Computed values

Within GFN1-xTB (tight binding), hexagonal NV [P63/mmc] (relaxed from the NiAs structure type) is found to have a volume of 7.7 Å³ per atom. Experimentally, NV (Fm-3m) has a volume of 8.79 Å³/atom (diffraction).
hexagonal ReSe4V [P-6m2] (pressurized to 1.5 GPa) was studied in rev-vdW-DF2, where its volume equals 19.1 Å³ per atom.
Within PBE+D3(BJ), TaPtSe4 [C2/m] is found to have a volume of 21.7 Å³ per atom.
Within DFT-r2SCAN, orthorhombic S3SeSn2 [Imm2] is found to have a volume of 24.5 Å³ per atom.
cubic FeMn2Sb [F-43m] was studied in DFT-PBEsol (remark: doubtful), where its volume equals 12.8 Å³ per atom.
Within MACE-MPA-0 (machine-learned potential), tetragonal C2In2Mn3Re3 [P-4m2] (remark: not the ground state) is found to have a volume of 13.4 Å³ per atom.
Within DFT (LDA), cubic CaFeH6Mg [F-43m] ((110)-plane biaxial strain: +1.5%) is found to have a volume of 8.0 Å³ per atom.
Within DFT (LDA), rhombohedral Bi2GeTe4 [R-3m] ((0001)-plane biaxial strain: -3%) is found to have a volume of 29.7 Å³ per atom. In the lab, unstrained Bi2GeTe4 (R-3m) shows a volume of 29.61 Å³/atom (diffraction).
tetragonal Cd2SeTe [P-4m2] was studied in DFT-PBEsol, where its volume equals 31.2 Å³ per atom.
Within Stillinger-Weber (force field), rhombohedral Cd5S3Se2 [R3m] (-0.75% strain applied along the [0001] axis) is found to have a volume of 25.8 Å³ per atom.
tetragonal GeO8Si2Sr2 [P4bm] was studied in DFT-PBE, where its volume equals 13.7 Å³ per atom.
tetragonal Cd2MgMn3Te6 [P4/mmm] (pressurized to 1 GPa) was studied in MACE-MPA-0 (machine-learned potential), where its volume equals 25.9 Å³ per atom.